According to r²SCAN+rVV10, a self-trapped hole in ordered AgGaTe₀.₅Se₁.₅ (C2) (remark: no self-trapped carrier was found) has a trapping energy of 0.00 eV.

At the r²SCAN level, N and W on each other's sites in delta-WN (P-6m2) (charge: 0) (remark: ends as another defect, in which an exchanged atom lies far from the site that it was given) shows a site-exchange energy for two neighboring atoms of 4.50 eV.

At the r²SCAN+U level, the (01-12) surface of alpha-Fe2O3 (R-3c) (ending in O over Fe, from the bulk band edges) shows an E_vac − E_VBM of 6.29 eV. When Fe2O3 (hematite (alpha, corundum type), R-3c) is measured, the ionisation energy is 6.6 eV (film, photoelectron spectroscopy).

According to r²SCAN+rVV10 with HSE06 band edges, iron incorporated on the magnesium sublattice (Fe_Mg) in Y₂MgSe₄ spinel has a N_unpaired (q = +1) of 5 and a N_unpaired (q = 0) of 4.

According to r²SCAN, the (001) surface of PuRh2Si2 (I4/mmm) (ending in Pu over Si and, on the other side, ending in Si over 2 Rh) has an averaged surface energy E_surf of 1.65 J m⁻² and an average of the principal surface stresses (mean of both faces, tension positive) of 0.5 N/m.

At the r²SCAN with HSE06 band edges level, interstitial gallium (Gaᵢ) in monoclinic gallium(III) sulfide (optimal growth conditions for forming the defect) (remark: further charges may be stable) shows an E_f(q = +3, E_F = E_VBM) of -1.87 eV, an E_f(q = +2, E_F = E_VBM) of -0.38 eV, an E_f(q = +1, E_F = E_VBM) of 0.91 eV, an E_f(q = 0, E_F = E_VBM) of 3.15 eV, an E_f(q = -1, E_F = E_VBM) of 5.52 eV and an E_f(q = -2, E_F = E_VBM) of 8.71 eV.

According to r²SCAN with HSE06 band edges, a zinc vacancy (V_Zn) in CuZn₂AlSe₄ (I4̄2m) (optimal growth conditions for forming the defect) (remark: further charges may be stable) has an E_f(q = -1, E_F = E_VBM) of 1.87 eV and an E_f(q = -2, E_F = E_VBM) of 2.74 eV.

According to r²SCAN with HSE06 band edges, germanium incorporated on the boron sublattice (Ge_B) in ν-samarium borate (on the 2i (0.02, 0.79, 0.24) site) (remark: further charges may be stable) has an emission linewidth at 300 K for hole capture by the 0 charge state of 0.89 eV.

At the r²SCAN level, the titanium monosulfide (0001) surface (P6̄m2) (outermost layer half a layer of S, subsurface Ti) shows an E_vac − E_F of 5.02 eV.

At the r²SCAN with HSE06 band edges level, iron incorporated on the silver sublattice (Fe_Ag) in silver monofluorophosphate (C2/c) (4e position (0, 0.03, 0.25), grown under conditions most conducive to this defect) (remark: further charges may be stable) shows an E_form (E_F at midgap) of 2.02 eV.

According to r²SCAN, a defect pair of calcium incorporated on the aluminum sublattice and an aluminum vacancy (Ca_Al–V_Al) in wurtzite aluminum nitride (remark: Ca_Al–v_Al can rearrange into a lower defect) has an E(2-/3-) - E_VBM of 2.18 eV.

At the HSE level, the ordered CuIn₀.₇₅Al₀.₂₅Se₂ (001) surface (P1) (outermost layer Se, subsurface In and Se, from the bulk band edges) shows an electron affinity of 4.57 eV.